Simulation summary

We ran GGA-PBE on LuSBr in Pmmn (remark: doubtful: it includes the strain energy of another functional's geometry) and found that its energy of formation is -2.1 eV/atom.
We ran GGA-PBE on rutile-type zinc(II) fluoride and found that its volume is 12 Å³/atom. Measurements on it find a volume of 11.56 Å³/atom (diffraction).
When CaH12O6Br2 in P321 (+1% uniaxial strain along [0001]) is calculated with GGA-PBEsol (remark: doubtful), the hole mass (harmonic mean over directions) is 1.325 m_e.
We ran PET-MAD-S 1.6 (machine-learned potential) on WMoO6 in P4/mmm (remark: without LO-TO splitting) and found that its top optical phonon is 890 cm-1.